Within hybrid DFT (HSE06), Cu2MoO5 (C2/m) (temperature: 300) (remark: without scattering by spins) is found to have a HSE06 BTE lattice thermal conductivity κ$_L$ in the best-conducting direction at 300 K of 2.74 W/m·K, a directionally averaged lattice thermal conductivity κ$_L$ of the isotopically pure crystal at 300 K from the HSE06 phonon BTE of 1.60 W/m·K, a 300 K lattice thermal conductivity (LTC) along a from the Peierls–Boltzmann equation using HSE06 of 1.74 W/m·K, a lattice thermal conductivity κ$_b$ at 300 K from HSE06 BTE calculations of 1.17 W/m·K and a lattice part of the thermal conductivity parallel to c at 300 K (Boltzmann transport theory, HSE06 hybrid DFT) of 1.00 W/m·K.
Within r2SCAN+rVV10, monoclinic BiSb$_3$Se$_6$ (P2$_1$/m) is found to have a highest principal lattice thermal conductivity (LTC) at 300 K from an r2SCAN phonon BTE calculation of 0.99 W/m·K.
tetragonal MnMoV$_6$ (P4/mmm) was studied in DFT (r2SCAN), where its principal plasma energy ratio ħω_p,mid/ħω_p,max equals 1, its solar absorptance of a flat surface equals 36 %, its daylight transmittance at a film thickness of 10 nm equals 15 %, its localised surface plasmon Q factor (−ε$_1$/ε$_2$) for 633 nm light equals 0.07, its power reflection coefficient at 633 nm equals 62 % and its ΔR between polarizations at 633 nm equals 0 points.
Zr5Ni4Al (P4/m) was studied in DFT (r2SCAN), where its current spin polarization (I$_{maj}$ − I$_{min}$)/(I$_{maj}$ + I$_{min}$) equals 0.00 %, its ω$_p$,min over all directions equals 2.24 eV, its largest principal plasma frequency equals 3.32 eV, its resistivity–mean free path product equals 20.5 10⁻¹⁶ Ω m², its minimum ρλ over the transport axes equals 13.9 10⁻¹⁶ Ω m² and its resistivity scaling figure of merit ρ$_0$ × λ (worst axis) equals 26.8 10⁻¹⁶ Ω m².
Within r2SCAN, with independent particles, rhombohedral ScYS$_2$ (R$\bar{3}$m) is found to have a 193 nm k value of the film of 1.60, a 193 nm refractive index (RI) of the film of 2.28 and a thickness giving an optical density (OD) of 3 at a wavelength of 193 nm of 65 nm.
Within Boltzmann equation in r2SCAN+rVV10, Ba4SbAsO (I4mm) is found to have a fraction of the phonon thermal conductivity carried by interband tunneling at 300 K (r2SCAN BTE) of 16.21 %, a ratio of largest to smallest principal lattice thermal conductivity at 300 K from the phonon Boltzmann equation at the r²SCAN level of 1.46, a lattice contribution to the thermal conductivity along the least conducting axis at 300 K, calculated by solving the BTE with the r²SCAN functional of 0.63 W/m·K, a mean relative phonon linewidth at 300 K (BTE, r2SCAN) of 6.09 % and an isotropically averaged lattice contribution to the thermal conductivity at 300 K (vdW-corrected r2SCAN) of 0.825 W/m·K.
tetragonal InMg$_2$CuS$_4$ (I$\bar{4}$2m) was studied in r2SCAN+rVV10, where its volume equals 21.7 A^3/atom.
Within DFT (r2SCAN), Ba4Nb2O9 (P-6) (temperature: 300) is found to have a highest principal lattice thermal conductivity (LTC) at 300 K from an r2SCAN phonon BTE calculation of 1.31 W/m·K, a direction-averaged phonon thermal conductivity of the isotopically pure crystal at 300 K from the Boltzmann transport equation with r2SCAN of 1.32 W/m·K, a four-phonon contribution to the total scattering rate of heat-carrying phonons at 300 K (BTE, r2SCAN) of 11.1 %, a phonon mean free path at 50% cumulative lattice thermal conductivity at 300 K (BTE, r2SCAN) of 39.5 nm, a r2SCAN phonon thermal conductivity in the a direction at 300 K from Boltzmann transport theory of 1.31 W/m·K and a lattice thermal cond. κ$_{latt}$ ∥ b (T = 300 K, r2SCAN, Boltzmann eq.) of 1.31 W/m·K.
Within r2SCAN+rVV10, tetragonal MoSi$_2$ is found to have a volume of 13.3 A^3/atom. As measured, it has a volume of 13.42 Å³/atom (diffraction).
hexagonal Al$_3$InTe$_4$ (P6$_3$mc) was studied in DFT (r2SCAN), where its magnetization M equals 0.00 μ_B/atom.
tetragonal Zn$_2$GeSiP$_4$ (I$\bar{4}$) (temperature: 500) was studied in Boltzmann equation in r2SCAN, where its average lattice thermal conductivity at 500 K from the Boltzmann transport equation with r2SCAN equals 16.76 W/m·K, its lattice contribution to the thermal conductivity along the least conducting axis at 500 K, calculated by solving the BTE with the r²SCAN functional equals 16.36 W/m·K, its ratio of largest to smallest principal lattice thermal conductivity at 500 K from the phonon Boltzmann equation at the r²SCAN level equals 1.04, its mean relative phonon linewidth at 500 K (BTE, r2SCAN) equals 1.37 % and its fraction of the phonon thermal conductivity carried by interband tunneling at 500 K (r2SCAN BTE) equals 0.82 %.
orthorhombic Mg$_4$Te$_3$S (Pmm2) was studied in DD-RSH-CAM with spin-orbit coupling, where its calculated E$_{gap}$ equals 3.20 eV.
Within r2SCAN+rVV10, harmonic, orthorhombic Zn$_3$CaSr (Cmcm) is found to have a min ω$_{opt}$(Γ) (r2SCAN, < 0 if imaginary) of 49 1/cm, a r2SCAN wavenumber of the highest optical mode at Γ excluding the non-analytical term of 178 1/cm, a r2SCAN minimum phonon frequency ω$_{min}$ over cell-doubling modes (< 0 if imaginary) of 22 1/cm, a max. imag. phonon freq. (r2SCAN, listed as negative, 0 if none) of 0 1/cm, a maximum phonon frequency (r2SCAN) of 185 1/cm and a mean phonon wavenumber at the r²SCAN level of 114 1/cm.
Within Meep, on r2SCAN+U with the gap of HSE06, monoclinic MoO$_5$P (Cc) is found to have a wire-grid polarisation extinction ratio for 365 nm light of 0.6 dB and a wire-grid polarizer transmittance at 365 nm of 95 %.
2H epsilon-GaSe was studied in r2SCAN+rVV10, where its mass density equals 5.04 g/cc, its energy relative to the most stable decomposition products equals -90 meV per atom and its cohesive energy (E$_{coh}$) equals 3.54 eV/atom. As measured, GaSe (phase not stated) has a density of 5.03 g/cm³ (298 K).
orthorhombic MgCu$_2$SiSe$_2$S$_2$ (Pmn2$_1$) was studied in hybrid DFT (HSE06), where its calculated direct gap E$_g$^dir equals 2.48 eV.
Within r2SCAN+rVV10, orthorhombic BiHg$_3$Cs (Cmcm) is found to have a volume of 32.9 A^3/atom.
Within DFT (r2SCAN), Lu4Zr3O12 (P-1) is found to have a ΔH$_f$ of -3.82 eV/atom.
triclinic AlGa$_3$O$_6$ (P$\bar{1}$) was studied in DFT (r2SCAN), where its mass density equals 5.42 g/cc, its energy relative to the most stable decomposition products equals 3 meV per atom and its cohesive energy (E$_{coh}$) equals 5.30 eV/atom.
tetragonal TiCrLiO$_4$ (P4$_3$22) was studied in r2SCAN+U, where its B$_0$ equals 137 GPa.
The (001) surface of In5Se8 (P-42m) was studied in DFT (r2SCAN), where its electron work function equals 6.22 eV.
Within DFT (r2SCAN), monoclinic Sc$_4$SiTe$_3$(10$\bar{1}$) surface (P2/c) is found to have an electron work function of 3.53 eV.
orthorhombic TiIn$_2$O$_5$ (Pnma) (carriers: electrons) was studied in HSE06 with spin-orbit coupling where it matters, over all directions, where its CBM effective mass equals 0.33 m0.
monoclinic V$_4$CrFe$_3$O$_{16}$ (P2/m) was studied in r2SCAN+U, where its ΔH$_f$ equals -2.14 eV/atom.